First-principles data

Cd2ZnTe2Se (Cmc2_1) by HSE06 hybrid DFT → calculated energy gap 1.67 eV
BaAg2GeTe4 (I222) by HSE06 hybrid DFT → calculated energy gap 0.00 eV
YGa7N8 (Cm) by G0W0 with spin-orbit coupling → calculated energy gap 3.10 eV
ordered Mg0.2Zn0.8Te (P3m1) by HSE06 hybrid DFT → calculated energy gap 2.23 eV
Ti4SnSb (P-6m2) by r2SCAN meta-GGA → calculated energy gap 0.00 eV
BaLa3MgAlO8 (Amm2) by HSE06 hybrid DFT → calculated energy gap 4.00 eV
Sr12LaCu12Sc11Se36 (C2/m) by HSE06 hybrid DFT → calculated energy gap 1.60 eV
Cd2ZnTe3 (Imm2) by HSE06 hybrid DFT → calculated energy gap 1.66 eV
Ca48Ge7MoO64 (Fm-3m) by HSE06 hybrid DFT → calculated energy gap 2.10 eV
CsAgTe (Pmma) by HSE06 hybrid DFT → calculated energy gap 2.19 eV
Sr2ZnS3 (Pnma) by DD-r2SCANH with spin-orbit coupling → calculated energy gap 4.04 eV
BaSr2MgSi2O8 (P-3m1) by G0W0 with spin-orbit coupling → calculated energy gap 7.85 eV
HfTeSe (P2_1/m) by HSE06 with spin-orbit coupling → calculated energy gap 0.10 eV
Sb4P3O16Se (Cm) by HSE06 hybrid DFT → calculated energy gap 2.16 eV
CaSi2O5 (P-1) by DD-r2SCANH → calculated energy gap 8.90 eV
MnGa7Ta8F48 (P1) by HSE06 hybrid DFT → calculated energy gap 1.67 eV
ScReAl (Imma) by r2SCAN meta-GGA → calculated energy gap 0.00 eV
Pd5SnTe2 (I4/mmm) by r2SCAN meta-GGA → calculated energy gap 0.00 eV
LaAlH6 (R-3m) by HSE06 hybrid DFT → calculated energy gap 3.36 eV
Y6Bi17PdO36 (P1) by HSE06 hybrid DFT → calculated energy gap 1.86 eV
Mg2ZnWO6 (R3) by HSE06 hybrid DFT → calculated energy gap 4.55 eV
BiZn2VO6 (P-1) by HSEsol → calculated energy gap 4.14 eV; vs experimental value: band gap = 2.4 eV (powder, diffuse reflectance)
Sc5Zn2Sb (I4/mcm) by r2SCAN+rVV10 → calculated energy gap 0.00 eV
RbTbMo2O8 (C2/c) by HSE06 hybrid DFT (remark: 4f levels left out) → calculated energy gap 4.84 eV